First-principles data

DFT (PBE) gives InAlO₃ (R32, #155) (remark: doubtful) a hole mass (harmonic mean over directions) of 1.886 m_e.
DFT (PBE) predicts that CsTlSnF6 (P3m1) has a calculated smallest direct gap of 4.986 eV.
PBE+U predicts that SrCrSi₂O₇ (Cmcm, #63) has a magnetic moment of 0.00 μB/atom.
vdW-DF-cx gives Heusler LuCu2In (Fm-3m) a density of states within about 0.2 eV of the Fermi level of 0.331 states/eV per atom and a mean Fermi velocity of 7.219 10⁵ m/s.
PET-OMat-S (machine-learned potential) gives chalcopyrite CdGeAs₂ a volume of 26.4 Å³/atom.
PET-OMat-S (machine-learned potential) predicts that Mg3CuO4 (Pm-3m) (-1% biaxial strain in the (001) plane) has a volume of 9.5 Å³/atom.
r²SCAN+SOC gives cubic LiI (at 2 GPa) a calculated smallest direct gap of 5.147 eV. In experiments on LiI (rock salt, Fm-3m) at ambient pressure, the band gap is 6.1 eV (mostly low-temperature values).
DFT (PBEsol) predicts that BaZnFeH₆ (F4̄3m, #216) has a formation energy of -0.11 eV/atom.
revPBE gives YNi₂Si₂ (I4/mmm, #139) (on the lattice of YPd2Si2) a density of states within about 0.2 eV of the Fermi level of 0.684 states/eV per atom.
DFT (PBE) predicts that ordered Mg₀.₅Zn₀.₅O (P4̄m2, #115) (+1% biaxial strain in the (001) plane) has a lattice constant a of 3.316 Å, a lattice constant c of 4.479 Å, a density of 4.103 g/cm³, a mean distance to the nearest neighbour of 1.996 Å, a shortest distance from O to its first shell of neighbours of 1.991 Å and a longest distance from O to its first shell of neighbours of 2.010 Å.
PBE+D3(BJ) gives FePSe₃ (R3̄, #148) (-1% biaxial strain in the (0001) plane) (remark: doubtful) a volume of 18.6 Å³/atom. Measurements on unstrained FePSe3 (R3) find a volume of 22.43 Å³/atom (diffraction).
DFT (PBEsol) gives Zr₄TaC₅ (I4/mmm, #139) (+1.6% uniaxial strain along [100], other dimensions held) a mean distance to the nearest neighbour of 2.279 Å, a shortest distance from C to its first shell of neighbours of 2.216 Å and a longest distance from C to its first shell of neighbours of 2.388 Å.
DFT (PBEsol) gives TaWN2 (Pmm2) (Pmm2 order with 33% unlike pairs) a volume of 10.3 Å³/atom.
GFN1-xTB (tight binding) gives ordered Si₀.₅Ge₀.₅ (P6̄m2, #187) an elastic constant C44 of 28.77 GPa, a Poisson's ratio (Hill average) of 0.288, a Vickers hardness (empirical estimate) of 5.654 GPa, a longitudinal speed of sound in a polycrystal of 5.902 km/s, a transverse speed of sound in a polycrystal of 3.222 km/s and an elastic Debye temperature of 375.2 K.
DFT (PBE) gives delta′-Ti2N (I41/amd) (-0.5% biaxial strain in the (100) plane) a density of states within about 0.2 eV of the Fermi level of 0.431 states/eV per atom, an energy relative to the unstrained cell of 0.744 meV/atom and a mean in-plane stress, positive in tension of -1.810 GPa.
HSE06@PBE predicts that S (P3₁21, #152) (+2.25% biaxial strain in the (0001) plane) has a calculated band gap of 2.94 eV. In experiments on unstrained S (orthorhombic, Fddd), the band gap is 2.6 eV.
PBE+D3(BJ) gives MgIn₃ (P4/mmm, #123) (started as P4/mmm) a volume of 24.2 Å³/atom.
DFT (PBEsol) predicts that CaAl₂HfO₆ (Imm2, #44) (+2.4% uniaxial strain along [100], other dimensions held) has an electron effective mass of 1.07 m_e.
r2SCAN meta-GGA gives SnPbS₂ (P4/mmm, #123) (+4.5% shear strain between [110] and [001]) (remark: without LO-TO splitting) a highest zone-center phonon of 132 cm-1.
PET-MAD-S 1.6 (machine-learned potential) gives Pb3STe2 (I4/mmm) (+1.2% uniaxial strain along [001]) an energy relative to the unstrained cell of 1.364 meV/atom and a uniaxial stress, positive in tension of 1.113 GPa.
DFT (PBEsol) gives Hf4Sn2SiGeO16 (P-4m2) (-1% uniaxial strain along [100]) (remark: doubtful: the cells may differ in a second way, such as a distortion that only some of them made, so their differences needn't come from the stated change) a volume of 12.1 Å³/atom.
DFT (PBEsol) predicts that Sc₂AlN₃ (C2/m, #12) (-4.5% uniaxial strain along [100]) has a lattice constant a of 15.24 Å, a lattice constant b of 3.091 Å, a lattice constant c of 5.401 Å, a density of 4.370 g/cm³, a mean distance to the nearest neighbour of 2.107 Å and a shortest distance from N to its first shell of neighbours of 2.057 Å.
HSE06@PBE gives CaMgRb₂F₆ (Fm3̄m, #225) a calculated smallest direct gap of 8.915 eV.
PET-OMat-S (machine-learned potential) predicts that Rb₂ScAgCl₆ (P4/mmm, #123) has a shear modulus (Hill average) of 8.07 GPa, a Young's modulus (Hill average) of 21.47 GPa, an elastic constant C11 of 24.60 GPa, an elastic constant C12 of 15.11 GPa, an elastic constant C13 of 16.27 GPa and an elastic constant C33 of 58.55 GPa.
AM05 predicts that VCl (Fm-3m) (remark: not the ground state) has a largest spin moment on one atom of 3.147 μB.
PET-OMat-S (machine-learned potential) predicts that ZnSe (on the lattice of ZnS) (remark: without LO-TO splitting) has a highest zone-center phonon of 254 cm-1. In the lab, unstrained ZnSe (zincblende, F-43m) shows a highest zone-centre phonon of 207 cm⁻¹ (Raman scattering).
DFT (PBEsol) predicts that SmCe (P4/mmm, #123) has a density of 8.888 g/cm³, a mean distance to the nearest neighbour of 3.331 Å, a lattice constant a of 3.331 Å, a lattice constant c of 4.893 Å and a mean distance from the Ce site to its 12 nearest neighbours of 3.374 Å.
r2SCAN meta-GGA predicts that Rb₂CdSeSO₆ (R3̄m, #166) has a volume of 16.6 Å³/atom.
DFT (PBE) predicts that La2CoAlO6 (P4/mmm) (remark: doubtful: it includes the strain energy of another functional's geometry) has a formation energy of -2.88 eV/atom.
DFT (PBE) predicts that CsInClBr (P4mm, #99) has an electron effective mass of 0.33 m_e.
DFT-LDA predicts that Ti4Co7Ge3Si3 (R3m) (remark: doubtful: the average over energy may be far from the value at the Fermi level itself, and can even change the other way) has a density of states within about 0.4 eV of the Fermi level of 0.746 states/eV per atom.
DFT (PBE) predicts that CoNi₃Ge₂Si₂ (Pm, #6) (+1.6% biaxial strain in the (010) plane, other dimensions held) has a mean distance to the nearest neighbour of 2.336 Å, a shortest distance from Si to its first shell of neighbours of 2.288 Å and a longest distance from Si to its first shell of neighbours of 2.832 Å.